{"formula": "HfO(SO4)", "sg": "Pnma", "xc": "r2SCAN meta-GGA", "average volume per atom [Å³ per atom]": 15.8}
{"formula": "ZnSnO₂", "sg": "C2/m, #12", "xc": "r2SCAN meta-GGA", "average volume per atom [Å³ per atom]": 15.3}
{"formula": "Ge4TeSe3", "sg": "Pmn21", "xc": "r2SCAN+rVV10", "average volume per atom [Å³ per atom]": 24.2}
{"formula": "LuY₇O₁₂", "sg": "I2₁2₁2₁, #24", "xc": "r2SCAN meta-GGA", "average volume per atom [Å³ per atom]": 14.8}
{"formula": "FePO4", "sg": "Pna21", "xc": "r2SCAN+U", "average volume per atom [Å³ per atom]": 15.8, "expt.": "FePO4 (P3121): volume 13.94 Å³/atom (diffraction)"}
{"formula": "HgZn₂Se₃", "sg": "Cc, #9", "xc": "r2SCAN+rVV10", "average volume per atom [Å³ per atom]": 24.4}
{"formula": "CrB-type YSi", "sg": "Cmcm", "xc": "r2SCAN meta-GGA", "average volume per atom [Å³ per atom]": 21.7}
{"formula": "Ta₃S₄", "sg": "P6₃/m, #176", "xc": "r2SCAN meta-GGA", "average volume per atom [Å³ per atom]": 19.2}
{"formula": "GaSnMoO6", "sg": "P42nm", "xc": "r2SCAN+U", "average volume per atom [Å³ per atom]": 11.1}
{"formula": "Ba₅B₄O₁₀F₂", "sg": "C2/c, #15", "xc": "r2SCAN meta-GGA", "average volume per atom [Å³ per atom]": 15.1, "expt.": "volume 15.02 Å³/atom (diffraction)"}
{"formula": "InGaTe3", "sg": "Cc", "xc": "r2SCAN+rVV10", "average volume per atom [Å³ per atom]": 33.5}
{"formula": "Na₂Cu₂Si₄O₁₁", "sg": "P-1, #2", "xc": "r2SCAN meta-GGA", "average volume per atom [Å³ per atom]": 13.8, "expt.": "volume 13.62 Å³/atom (298 K, diffraction)"}
{"formula": "γ-triphosphorus pentanitride", "xc": "r2SCAN meta-GGA", "average volume per atom [Å³ per atom]": 9.4, "expt.": "volume 9.25 Å³/atom (diffraction)"}
{"formula": "Eu₂(CN₂)Cl₂", "sg": "C2/m, #12", "xc": "r2SCAN meta-GGA", "average volume per atom [Å³ per atom]": 20.5, "expt.": "volume 20.79 Å³/atom (diffraction)"}
{"formula": "CaTiN2", "sg": "Pmmn", "xc": "r2SCAN meta-GGA", "average volume per atom [Å³ per atom]": 13.3, "expt.": "volume 13.41 Å³/atom (293 K, diffraction)"}
{"formula": "NiCoF₄", "sg": "Cmmm, #65", "xc": "r2SCAN+U", "average volume per atom [Å³ per atom]": 11.4}
{"formula": "costibite cobalt antimony sulfide", "xc": "r2SCAN meta-GGA", "average volume per atom [Å³ per atom]": 17.0, "expt.": "volume 17.15 Å³/atom (diffraction)"}
{"formula": "CrRhGeO₆", "sg": "P4₂nm, #102", "xc": "r2SCAN+U", "average volume per atom [Å³ per atom]": 9.8}
{"formula": "cryolite-type sodium hexafluorogallate", "xc": "r2SCAN meta-GGA", "average volume per atom [Å³ per atom]": 12.0}
{"formula": "MnCr₂Se₆", "sg": "C2/m, #12", "xc": "r2SCAN+rVV10", "average volume per atom [Å³ per atom]": 20.5}
{"formula": "Sr₆Bi₂O₁₁", "sg": "P1, #1", "xc": "r2SCAN meta-GGA", "average volume per atom [Å³ per atom]": 16.3}
{"formula": "tetragonal stannous fluoride", "xc": "r2SCAN meta-GGA", "average volume per atom [Å³ per atom]": 18.3, "expt.": "SnF2 (P212121): volume 18.11 Å³/atom (diffraction)"}
{"formula": "GeVO4", "sg": "Cmmm", "xc": "r2SCAN+U", "average volume per atom [Å³ per atom]": 9.6}
{"formula": "In₂CrSbO₈", "sg": "Cmmm, #65", "xc": "r2SCAN+U", "average volume per atom [Å³ per atom]": 11.7}
{"formula": "GdZnAsO", "sg": "P4/nmm", "xc": "r2SCAN meta-GGA", "average volume per atom [Å³ per atom]": 17.6}
{"formula": "Sr₃GeO₅", "sg": "P4/ncc, #130", "xc": "r2SCAN meta-GGA", "average volume per atom [Å³ per atom]": 15.4}
{"formula": "CuNiCr₄Se₈", "sg": "F-43m, #216", "xc": "r2SCAN meta-GGA", "average volume per atom [Å³ per atom]": 19.9}
{"formula": "LiLa₂HO₃", "sg": "Immm, #71", "xc": "r2SCAN meta-GGA", "average volume per atom [Å³ per atom]": 12.4}
{"formula": "KPt₂Se₃", "sg": "R-3m, #166", "xc": "r2SCAN+rVV10", "average volume per atom [Å³ per atom]": 24.9}
{"formula": "LaIrO₃", "sg": "Pnma, #62", "xc": "r2SCAN meta-GGA", "average volume per atom [Å³ per atom]": 12.7}
{"formula": "SrGeO4H2", "sg": "I-42d", "xc": "r2SCAN meta-GGA", "average volume per atom [Å³ per atom]": 11.3}
{"formula": "ordered ZnGe₀.₅Si₀.₅As₂", "sg": "I-42m, #121", "xc": "r2SCAN meta-GGA", "average volume per atom [Å³ per atom]": 22.0}